Crystal & Symmetry & System & expt. & Functional & Remark & Result \\
\hline
NdMn₂Si₂ & #139 & [110] axis strained uniaxially by +0.75% & unstrained NdMn2Si2 (I4/mmm): ordered moment 2.83 μB (for Nd, 1.6 K, neutron diffraction) & GGA-PBEsol & - & density of states within about 0.2 eV of the Fermi level 1.564 states/eV per atom; spin polarisation near the Fermi level 54.57 %; largest spin moment on one atom 2.860 μB; energy relative to the unstrained cell 0.476 meV/atom; uniaxial stress, positive in tension 1.515 GPa \\
W₄Cr & #166 & ε_biax = -1% in the (11-20) plane & - & GGA-PBEsol & - & density of states within about 0.2 eV of the Fermi level 0.544 states/eV per atom; energy relative to the unstrained cell 5.093 meV/atom; mean in-plane stress, positive in tension -5.493 GPa \\
TiTaNbN₃ & #156 & at 5 GPa & - & GGA-PBE & - & density of states within about 0.2 eV of the Fermi level 0.409 states/eV per atom \\
CrWN2 & P-6m2 & -1.5% biaxial strain in the (0001) plane & - & GGA-PBEsol & - & density of states within about 0.2 eV of the Fermi level 0.754 states/eV per atom; mean Fermi velocity 3.653 10⁵ m/s; largest spin moment on one atom 0.056 μB; energy relative to the unstrained cell 10.17 meV/atom \\
NbW & #65 & at 9 GPa & - & SCAN & - & density of states within about 0.2 eV of the Fermi level 0.559 states/eV per atom \\
tetragonal rutile VO₂ & - & - & - & GGA-PBE & - & density of states within about 0.2 eV of the Fermi level 0.513 states/eV per atom; spin polarisation near the Fermi level 96.64 % \\
TiMoN & #74 & [010] axis strained uniaxially by +1% & - & GGA-PBE & - & density of states within about 0.2 eV of the Fermi level 0.605 states/eV per atom \\
NiAs-type MoN & #194 & - & - & GGA-PBE & doubtful: the k-mesh, or the interpolation on it, may be too coarse & density of states within about 0.2 eV of the Fermi level 0.469 states/eV per atom \\
BaCuGaP₂ & #119 & [100], [001] shear strain component = +2.25% & - & PBE+D4 & doubtful & density of states within about 0.2 eV of the Fermi level 0.093 states/eV per atom \\
ordered Si₀.₅Ge₀.₅ & #194 & - & - & GGA-PBE & - & density of states within about 0.2 eV of the Fermi level 0.369 states/eV per atom; mean Fermi velocity 11.36 10⁵ m/s; energy relative to the Cm structure 325.3 meV/atom \\
CaGaN & #129 & - & - & LAK & - & density of states within about 0.2 eV of the Fermi level 0.138 states/eV per atom \\
ZrReS₄ & #187 & - & - & PBE+D3(BJ) & - & density of states within about 0.2 eV of the Fermi level 0.551 states/eV per atom; spin polarisation near the Fermi level 24.56 %; largest spin moment on one atom 0.080 μB \\
LaAgSb2 & P4/nmm & +1.2% biaxial strain in the (100) plane & - & DFT-LDA & doubtful & density of states within about 0.2 eV of the Fermi level 0.233 states/eV per atom \\
GaB2N2As & P3m1 & on the lattice of GaB2N2P & - & GGA-PBE & - & density of states within about 0.2 eV of the Fermi level 0.046 states/eV per atom \\
Ni₂MgSn & #225 & - & - & GGA-PBEsol & - & density of states within about 0.2 eV of the Fermi level 0.492 states/eV per atom; mean Fermi velocity 6.571 10⁵ m/s; shear modulus (Hill average) 53.21 GPa; Young's modulus (Hill average) 140.4 GPa; elastic constant C11 162.2 GPa; elastic constant C12 112.9 GPa \\
Pb5Bi & R32 & - & - & GGA-PBE & - & density of states within about 0.2 eV of the Fermi level 0.528 states/eV per atom \\